Simulation summary

According to RPA@r2SCAN, B19 WIr has a ΔEf of -0.3 eV/atom.
At the r2SCAN level, Cs2LuScTe4 (space group R-3m, No. 166) (superlattice, 2/2 stacking) shows a ΔEf of -1.5 eV/atom.
At the MACE-MPA-0 (machine-learned potential) level, PdPbS (space group Pca21) (remark: doubtful: it relaxed to a cell whose proportions differ from the given one's by over 8%) shows a ΔEf of -0.3 eV/atom.
According to MS0, LiYbAg2SbP (space group P3m1) (1 + 1 superlattice) (remark: doubtful: it includes the strain energy of another functional's geometry) has a ΔEf of -0.6 eV/atom.
At the MACE-MPA-0 (machine-learned potential) level, MgAs2 (space group I4122, No. 98) shows a ΔEf of -0.3 eV/atom.
According to r2SCAN, BaCaZrPbO6 (space group C2/m) (2 + 2 superlattice) has a ΔEf of -2.8 eV/atom.
At the GAM level, Nb2S (space group P4/nmm) (remark: doubtful: it includes the strain energy of another functional's geometry) shows a ΔEf of -0.4 eV/atom.
According to HSE06, BaCuAs (space group P63/mmc) (remark: doubtful: it includes the strain energy of another functional's geometry) has a ΔEf of -0.9 eV/atom.
According to TM, Mo2CoCu (space group Pmm2, No. 25) (remark: doubtful: it includes the strain energy of another functional's geometry) has a ΔEf of 0.2 eV/atom.
At the SevenNet-0 (machine-learned potential) level, NbVMoAl (space group Ama2) shows a ΔEf of -0.2 eV/atom.
At the r2SCAN+SOC level, In3AsSb2 (space group F222, No. 22) (remark: doubtful: it includes the strain energy of another functional's geometry) shows a ΔEf of 0.0 eV/atom.
According to r2SCAN, A15 niobium-tin (space group Pm-3n, No. 223) has a ΔEf of -0.2 eV/atom. Experimentally, NbSn0.3333 (alloy, Pm-3n) has a formation enthalpy of -21.59 kJ/mol, or -0.1678 eV/atom (298 K, Knudsen effusion mass spectrometry at high temperature).
According to PET-OMat-S (machine-learned potential), D019 MoIr3 has a ΔEf of -0.4 eV/atom.
At the PBEsol level, CsRbMgCdSb2 (space group Pmm2, No. 25) (superlattice, 1/1 stacking) shows a ΔEf of -0.5 eV/atom.
At the PET-OMAD-S (machine-learned potential) level, Mg2YAg (space group F-43m, No. 216) shows a ΔEf of -0.2 eV/atom.
At the PBEsol level, Pt4CoNi (space group P4/mmm, No. 123) (superlattice, 1/1 stacking) shows a ΔEf of -0.1 eV/atom.
According to PBEsol, Ag3Pt (space group Pm-3m, No. 221) has a ΔEf of 0.0 eV/atom.
At the PBEsol level, Ba2La2Cu2Se3S3 (space group P-1, No. 2) (superlattice, 2/2 stacking) shows a ΔEf of -1.7 eV/atom.
According to PBEsol, IrSnS (space group P21/c, No. 14) has a ΔEf of -0.5 eV/atom.
At the r2SCAN level, Pd6AlIn (space group R-3m, No. 166) (superlattice, 2/2 stacking) shows a ΔEf of -0.5 eV/atom.
According to r2SCAN, Mn2Co4SiGe (space group P4/mmm, No. 123) (superlattice, 1/1 stacking) has a ΔEf of -0.4 eV/atom.
According to rev-vdW-DF2, Ge2Po2TeS (space group P-1, No. 2) (superlattice, 2/2 stacking) has a ΔEf of 0.0 eV/atom.
According to r2SCAN, Mn2FeGa (space group P4/mmm, No. 123) (remark: doubtful: it relaxed to a cell whose proportions differ from the given one's by over 8%) has a ΔEf of -0.1 eV/atom.
At the r2SCAN level, BiSbTe2Se2 (space group Cm, No. 8) (superlattice, 1/1 stacking) shows a ΔEf of -0.2 eV/atom.
According to r2SCAN+SOC, MgCdY6Al4 (space group P4/mmm, No. 123) (superlattice, 2/2 stacking) has a ΔEf of -0.4 eV/atom.
According to PET-OMat-S (machine-learned potential), GdIr3C (space group Pm-3m) has a ΔEf of -0.2 eV/atom.
According to HSE06, Pt2SnGeO2 (space group Pc) (2 + 2 superlattice) has a ΔEf of -0.8 eV/atom.
According to RPA@r2SCAN, Ti2C (dititanium carbide) (space group P-3m1, No. 164) has a ΔEf of -0.6 eV/atom.
At the rSCAN level, PtAg5 (space group P4/mmm, No. 123) (remark: doubtful: it includes the strain energy of another functional's geometry) shows a ΔEf of 0.0 eV/atom.
According to RPA@r2SCAN, Rh2AlIn (space group Fm-3m, No. 225) (superlattice, 1/1 stacking) has a ΔEf of -0.7 eV/atom.
At the MACE-MPA-0 (machine-learned potential) level, Li2TaNbFe2Sn2 (space group P-4m2, No. 115) (superlattice, 1/1 stacking) shows a ΔEf of -0.2 eV/atom.
At the OFR2 level, UCo2Ni2Sn (space group Imm2, No. 44) (superlattice, 1/1 stacking) shows a ΔEf of -0.1 eV/atom.